Calculated properties

We ran PBE on MgHgZn2O4 in #156 and found that its GH is 29.15 GPa, its modulus of elasticity (Hill average) is 80.23 GPa, its C11 is 143.5 GPa, its C12 is 83.03 GPa, its C13 is 83.40 GPa and its C33 is 196.3 GPa.
We ran PBE on TiSiC2 in #156 and found that its GH is 76.04 GPa, its modulus of elasticity (Hill average) is 200.0 GPa, its C11 is 331.9 GPa, its C12 is 106.1 GPa and its C13 is 97.63 GPa.
When WMoSi4 in #3 is calculated with PBEsol (remark: doubtful), the GH is 159.2 GPa, the modulus of elasticity (Hill average) is 387.5 GPa, the ν (Hill average) is 0.217, the speed of sound (longitudinal, polycrystalline) is 7.349 km/s, the transverse sound velocity vt of the polycrystalline aggregate is 4.420 km/s and the Debye temperature derived from elastic moduli is 614.1 K.
We ran SevenNet-l3i5 (machine-learned potential) on Zn2GaAl3O8 in Cm and found that its GH is 65.61 GPa and its modulus of elasticity (Hill average) is 175.8 GPa.
We ran GFN1-xTB (tight binding) on BP in #194 and found that its GH is 39.03 GPa, its modulus of elasticity (Hill average) is 100.1 GPa, its C11 is 414.6 GPa, its C12 is 159.8 GPa and its C13 is 2.53 GPa. In experiments on BP (F-43m), the shear modulus is 136 GPa and the Young's modulus is 362 GPa (polycrystal, nanoindentation).
When YInP2 in #123 is calculated with SevenNet-l3i5 (machine-learned potential), the GH is 28.85 GPa, the modulus of elasticity (Hill average) is 77.16 GPa, the C11 is 124.2 GPa, the C12 is 65.64 GPa, the C13 is 49.92 GPa and the C33 is 131.0 GPa.
When AlBNAs in #187 is calculated with PBE+D3, the GH is 42.88 GPa, the modulus of elasticity (Hill average) is 107.1 GPa, the C11 is 375.9 GPa, the C12 is 132.9 GPa and the C13 is 3.59 GPa.
We ran LDA on w-AlN and found that its GH is 128.0 GPa, its modulus of elasticity (Hill average) is 317.4 GPa, its C11 is 393.9 GPa, its C12 is 133.2 GPa and its C13 is 102.9 GPa. Experiment gives it a shear modulus of 127 GPa (ceramic), a Young's modulus of 350 GPa (hexagonal, ceramic), a C11 of 410.5 GPa (single crystal, ultrasonic pulse-echo), a C12 of 140 GPa (wurtzite, 300 K) and a C13 of 99 GPa (wurtzite, 298 K).